DFT results

crystal & space group & case & theory & result & lab value \\
\hline
orthorhombic bismuth orthoniobate & Cmc2$_1$, No. 36 & (001) plane strained biaxially by +2%, remaining dimensions unchanged & PBEsol0 & calculated minimum direct energy gap 4.602 eV & unstrained BiNbO4 (P-1): band gap 3.36 eV (powder, diffuse reflectance) \\
orthorhombic Pb$_3$SSnTe$_3$ & Pmm2, No. 25 & - & r2SCAN & V/N 33.1 Å^3/atom & - \\